Zn₂AuMgSe₄ (I-42m, #121) | PET-OMAD-S (machine-learned potential) (remark: without LO-TO splitting) | ω_max(Γ): 289 cm-1
Cs2NaMoF6 (Fm-3m) | DFT-PBEsol (remark: without LO-TO splitting) | ω_max(Γ): 506 cm-1
Al₃InSb₄ (P3m1, #156) | DFT (r2SCAN) (remark: without LO-TO splitting) | ω_max(Γ): 325 cm-1
V4CoAg (P4/mmm) | DFT-PBEsol (remark: without LO-TO splitting) | ω_max(Γ): 308 cm-1
AlGa2P2Sb (Cm), +1% biaxial strain in the (100) plane | DFT (r2SCAN) (remark: without LO-TO splitting) | ω_max(Γ): 421 cm-1
GaAl2B2N5 (Cm), +5.4% shear strain between [001] and [010] | DFT-PBEsol (remark: without LO-TO splitting) | ω_max(Γ): 998 cm-1
FeCeGe₃ (I4mm, #107), at 5 GPa | DFT (r2SCAN) (remark: without LO-TO splitting) | ω_max(Γ): 346 cm-1
TaCsOI₃Br (P1, #1) | SevenNet-l3i5+D3(BJ) (machine-learned potential) (remark: without LO-TO splitting) | ω_max(Γ): 457 cm-1
Au₄K₄Se₂TeS (Imm2, #44) | DFT (r2SCAN) (remark: without LO-TO splitting) | ω_max(Γ): 323 cm-1
Sn₅SSe₂Te₂ (R3m, #160) | PET-OMAD-S (machine-learned potential) (remark: without LO-TO splitting) | ω_max(Γ): 188 cm-1
BaSrCdAs2 (Cmc21), on the lattice of BaSrMgAs2 | DFT (r2SCAN) (remark: without LO-TO splitting) | ω_max(Γ): 175 cm-1
chalcopyrite MgSiN₂ | DFT-PBEsol (remark: without LO-TO splitting) | ω_max(Γ): 866 cm-1; vs experiment: MgSiN2 (wurtzite-derived orthorhombic, Pna21): highest zone-centre phonon = 1026 cm⁻¹ (powder, Raman)
AgAuSr₂ (P4/mmm, #123) | PET-OMAD-S (machine-learned potential) (remark: without LO-TO splitting) | ω_max(Γ): 134 cm-1
MoSi2-type Al₂Os | DFT-PBEsol (remark: without LO-TO splitting) | ω_max(Γ): 467 cm-1
PbIn₂CaBr₆ (R3, #146) | DFT (r2SCAN) (remark: without LO-TO splitting) | ω_max(Γ): 182 cm-1
InZrSc₂ (P4/mmm, #123), +2% (001) biaxial strain, out-of-plane dimension fixed | DFT-PBEsol (remark: without LO-TO splitting) | ω_max(Γ): 201 cm-1
kagome FeGe | DFT (r2SCAN) (remark: without LO-TO splitting) | ω_max(Γ): 300 cm-1; vs experiment: FeGe (cubic B20, P213): highest zone-centre phonon = 290 cm⁻¹ (single crystal, far-infrared reflectivity)
V₄N (Cmmm, #65) | PET-OMat-S (machine-learned potential) (remark: without LO-TO splitting) | ω_max(Γ): 731 cm-1
Bi₃O₄Br (P4/mmm, #123) | DFT-PBEsol (remark: without LO-TO splitting) | ω_max(Γ): 488 cm-1
Ga₂In₂N₃Sb (R3m, #160), at 4 GPa | PET-OMat-S (machine-learned potential) (remark: without LO-TO splitting) | ω_max(Γ): 598 cm-1
Hf2RuN3 (I4/mmm) | SevenNet-l3i5 (machine-learned potential) (remark: without LO-TO splitting) | ω_max(Γ): 569 cm-1
TlIn3H4Se4 (P1) | r2SCAN+D3(BJ) (remark: without LO-TO splitting) | ω_max(Γ): 4349 cm-1
InZnLaCa (F-43m, #216) | DFT-PBEsol (remark: without LO-TO splitting) | ω_max(Γ): 166 cm-1
TiSnGe₂Te₂ (P4mm, #99), uniaxial strain ε = -1.2% along [001] | DFT (LDA) (remark: without LO-TO splitting) | ω_max(Γ): 220 cm-1